Formula; Symmetry; Case; Method; Remark; Result; expt.
La2Y3Sn3C; P63/mcm; -; a learned potential, on a structure that the potential relaxed and DFT didn't; -; "equilibrium volume V_0 from ML force field relaxation only (no DFT relaxation) 26.58 Å³/atom; MLIP formation energy (MLIP-relaxed structure, no DFT relaxation) -0.760 eV/atom; ML-potential decomposition energy (negative if stable, structure relaxed by the potential and not by DFT) 98 meV per atom"; -
Be1 N1 Ti2; Cmcm, No. 63; (001) surface plane; PBEsol; -; surface energy per unit area 2.07 J/m^2; -
Ac3Si6N11; Pmmn; -; r²SCAN; -; ΔH_f -1.48 eV/atom; -
Cu1 Mg1 Mo1 O8 W1; P-1, No. 2; -; HSE06; -; computed direct gap E_g^dir 3.28 eV; -
Cl1 Ga1 S1; R3m, No. 160; (11-20) surface plane; r2SCAN+rVV10; -; surface energy per unit area 0.48 J/m^2; -
IGZO; R3m, No. 160; neutral vacancy on the oxygen sublattice; r²SCAN; -; M_tot(with vacancy) − M_tot(pristine) 0.00 μ_B; -
ordered PbZr0.75Ti0.25O3; Pm, No. 6; -; r²SCAN; -; computed bandgap 3.27 eV; -
O8 Te3 Th1; Ia-3, No. 206; -; HSE06; -; cell volume per atom 18.2 Å³/atom; -
Al2 B1 Cu1 N8 Si3 Zn1; P-4, No. 81; -; HSE06; -; ΔE vs. competing phases 115 meV per atom; -
Zn24Be7SiTe32; P-43m; (110) surface; r²SCAN; -; surface energy per unit area 0.28 J/m^2; -
Na1 Se6 Zr3; P-31m, No. 162; -; r²SCAN; -; "density 4.68 g cm⁻³; ΔE vs. competing phases -3 meV per atom; crystal binding energy relative to isolated atoms 4.92 eV/atom; DOS at the Fermi level 0.36 per eV per atom"; -
KNaCuNbOTe3; P21/c; -; r²SCAN; -; cell volume per atom 32.2 Å³/atom; -
LuAlO3; Pnma; -; PBEsol; -; "density 8.39 g cm⁻³; ΔE vs. competing phases -9 meV per atom"; density 8.3 g/cm³ (perovskite, single crystal, Ce-activated)
Ba3 Br4 O5 Si2; P4212, No. 90; -; PBEsol ΔSCF, scaled to measurement; in a strongly distorted host; estimated position of the lowest-energy 4f–5d absorption of trivalent cerium 3.77 eV; -
Ir1 Ni2 O8 Pt1; Cmmm, No. 65; -; r²SCAN; -; ΔH_f -0.84 eV/atom; -
ordered In0.5Al0.5As; Pna21, No. 33; -; r2SCAN+rVV10; -; "modulus of elasticity in shear 35 GPa; Young's modulus 90 GPa"; -